{"formula": "YSi3", "sg": "I4/mmm", "case": "Sc substituting for Y (17-fold site), 1 in 8", "xc": "r2SCAN meta-GGA", "lattice constant a [Å]": 7.194, "lattice constant c [Å]": 10.78, "mean distance from the doped site to its 17 nearest neighbours [Å]": 3.236, "change in volume per atom [%]": -1.262}
{"formula": "tetragonal CaY3Si8", "sg": "P-4m2", "case": "V_Si× defect (site 1 of 4), 24-atom host supercell", "xc": "DFT (PBEsol)", "density of states within about 0.4 eV of the Fermi level [states/eV per atom]": 0.323}
{"formula": "tetragonal Y2SiS", "sg": "I4_1/amd", "case": "(101) surface, 10.1-Å-thick slab", "xc": "DFT-LDA", "density of states within about 0.2 eV of the Fermi level [states/eV per atom]": 0.330}
{"formula": "SrPtIn4", "sg": "Cmcm", "case": "(110) surface, 13.2 Å film", "xc": "r2SCAN meta-GGA", "density of states within about 0.2 eV of the Fermi level [states/eV per atom]": 0.405}
{"formula": "trigonal potassium chromium disulfide (KCrS2)", "sg": "P-3m1", "case": "(10-10) surface, 12.4-Å-thick slab", "xc": "SCAN", "net moment [μB per atom]": 0.8}
{"formula": "tetragonal Ni2InSnBi2", "sg": "P4_2/mcm", "xc": "r2SCAN+rVV10", "volume [Å³ per atom]": 22}
{"formula": "tetragonal Sc2NiAl4Ge2", "sg": "I4/mmm", "case": "(101) surface, 7.8-Å-thick slab", "xc": "vdW-DF3-opt1", "work function [eV]": 4.3}
{"formula": "orthorhombic WSnS3Te", "sg": "Imm2", "xc": "PET-OMAD-S (machine-learned potential)", "shear modulus (Hill average) [GPa]": 17.50, "Young's modulus (Hill average) [GPa]": 42.78, "Poisson's ratio (Hill average)": 0.222, "longitudinal speed of sound in a polycrystal [km/s]": 2.911, "transverse speed of sound in a polycrystal [km/s]": 1.740, "elastic Debye temperature [K]": 195.5}
{"formula": "tetragonal La5Ga2Sn", "sg": "I4/mcm", "xc": "MS0", "density of states within about 0.4 eV of the Fermi level [states/eV per atom]": 1.050}
{"formula": "monoclinic gallium(III) sulfide", "case": "Mn_Ga defect (site 1 of 2), site fraction 1/24", "xc": "GW (G₀W₀@r2SCAN)", "calculated widest gap near the Fermi level [eV]": 2.217, "experiment": "undoped Ga2S3 (monoclinic, Cc): band gap 3.05 eV (single crystal, 300 K, thermoreflectance)"}
{"formula": "Y3VO7", "sg": "C2221", "case": "neutral O vacancy (site 1 of 5), 44-atom cell", "xc": "WC", "net spin moment of the cell [μB]": 2, "largest spin moment on one atom [μB]": 0.831}
{"formula": "tetragonal Hg2SnSiAs4", "sg": "I-4", "case": "(100) surface, 12.0-Å-thick slab", "xc": "HSE06 hybrid DFT", "ionization potential [eV]": 5.3}